Compound & Space group & Theory & Volume [Å^3/atom] & experimental value \\
\hline
tetragonal CaZnF4 & I41/a, no. 88 & PET-MAD-S 1.6 (machine-learned potential) & 12.7 & volume = 13.00 Å³/atom (diffraction) \\